monoclinic MoFePb₂O₆ (C2/m) was studied in PBE+U, where its volume equals 13.0 A^3/atom. L12 SnPt₃ (Pm-3m) was studied in PBEsol, where its volume equals 16.1 A^3/atom. Measurements on SnPt3 (Pm-3m) find a volume of 16.00 Å³/atom (diffraction). In2CTe (R-3m) was studied in RPBE, where its density of states N(E) averaged over approximately EF ± 0.2 eV equals 0.331 states/eV per atom and its average vF equals 8.032 10⁵ m/s. zinc-blende AlAs (F-43m) (-4.5% biaxial strain in the (110) plane) was studied in PBEsol, where its lowest optical phonon frequency at Γ (imaginary shown as negative) equals 370.5 cm-1 and its direction-averaged optical dielectric constant equals 9.493. In experiments on unstrained AlAs (zincblende, F-43m), the electronic permittivity is 8.16. orthorhombic TiHfSr₂O₆ (Amm2) (+0.75% (001) biaxial strain) was studied in r2SCAN, where its energy relative to the unstrained structure equals 1.418 meV atom⁻¹ and its mean in-plane normal stress in the tension-positive convention equals 2.532 GPa. Within PBEsol, trigonal Zn₄CdMgO₆ (P3m1) is found to have a harmonic mean of the directional hole effective masses of 0.614 mₑ. MgBe2As2 (P-3m1) was studied in HSE06@PBE, where its calculated minimum vertical band gap equals 3.178 eV. A nanosheet of NbS₂Cl₂ was studied in r2SCAN, where its VBM depth below vacuum equals 5.91 eV. Within PBEsol, trigonal ZnCdS₂ (P3m1) (under uniaxial strain of +2% in the [0001] direction, other dimensions fixed) is found to have a calculated bandgap of 1.12 eV. hexagonal GaSb (P6₃mc) (same cell size and shape as InSb) was studied in PBEsol (remark: doubtful), where its C44 equals 19.16 GPa, its VRH Poisson's ratio equals 0.053, its longitudinal sound speed in the polycrystalline material equals 3.175 km/s, its polycrystalline shear wave velocity equals 2.181 km/s and its elastic-constant Debye temperature TD equals 216.8 K. Measurements on unstrained GaSb (F-43m) find a longitudinal speed of sound of 4.3 km/s and a transverse speed of sound of 2.52 km/s. Measurements on unstrained GaSb (sphalerite, F-43m) find a Poisson's ratio of 0.3. Measurements on unstrained GaSb (zincblende, F-43m) find a Debye temperature of 266 K (300 K). tetragonal GaAlAs₂ (P-4m2) (-0.8% (001) biaxial strain) was studied in PBEsol, where its lattice strain perpendicular to the (001) planes equals 0.767 %. Within WC, monoclinic Sn₅Cu₆ (-3% (001) biaxial strain) is found to have a density of states N(E) averaged over approximately EF ± 0.4 eV of 0.314 states/eV per atom. Within PET-OMat-S (machine-learned potential), NbCoAl2 (P4/mmm) (+1.5% shear strain between [110] and [001]) is found to have an energy relative to the unstrained structure of 1.033 meV atom⁻¹ and a shear stress τ of 1.512 GPa. WSiC2 (P63mc) (-1.5% biaxial strain in the (0001) plane) was studied in PET-OMat-S (machine-learned potential) (remark: without LO-TO splitting), where its highest phonon wavenumber at q = 0 (without LO–TO splitting) equals 846 cm-1. monoclinic Al₃In₃Ni₄ (P2/m) ([100] axis strained uniaxially by +1.2%) was studied in MACE-MPA-0 (machine-learned potential), where its energy relative to the unstrained structure equals 1.364 meV atom⁻¹ and its uniaxial stress (tension positive) equals 2.224 GPa. Within PBEsol, hexagonal MnSi (P6₃/mmc) (starting from the NiAs-type structure) is found to have a volume of 11.3 A^3/atom. In experiments on MnSi (P213), the volume is 11.82 Å³/atom (diffraction). Within EAM (force field), rhombohedral AlZr₂Ti (R-3m) ([11-20] axis strained uniaxially by +1.6%) is found to have an energy relative to the unstrained structure of 0.828 meV atom⁻¹ and a uniaxial stress (tension positive) of 0.859 GPa. Within r2SCAN, tetragonal Ru₂LaRbO₆ (P4/mmm) (same cell size and shape as KLaRu₂O₆) is found to have a density of states N(E) averaged over approximately EF ± 0.2 eV of 0.309 states/eV per atom, a near-EF spin polarization of -59.71 % and a highest spin moment of any atom of 1.414 Bohr magnetons. trigonal ScInCu₂O₄ (P-3m1) was studied in PBEsol, where its volume equals 13.3 A^3/atom. monoclinic Zn₂SnMgO₄ (C2/m) (at 8 GPa) was studied in r2SCAN, where its length of lattice vector a equals 9.974 Å, its cell length b equals 3.000 Å, its unit cell dimension c equals 5.956 Å, its crystallographic density Dx equals 6.377 g/cm³, its average nearest-neighbor distance equals 2.089 Å and its shortest bond length from Mg to its first coordination sphere equals 2.100 Å. trigonal Cd₆S₅Se (P3m1) was studied in PBEsol (remark: doubtful), where its direction-averaged optical dielectric constant equals 6.824 and its directionally averaged long-wavelength refractive index equals 2.612. Within r2SCAN, tetragonal NbHf₃O₈ (I-42m) is found to have a volume of 11.0 A^3/atom. Within rev-vdW-DF2, trigonal MoTaS₃Se (P3m1) (remark: doubtful: it includes the strain energy of another functional's geometry) is found to have a ΔHf of -0.98 eV atom⁻¹. orthorhombic MoW (Cmme) (+3% (100) biaxial strain) was studied in r2SCAN (remark: doubtful), where its energy relative to the unstrained structure equals 46.17 meV atom⁻¹.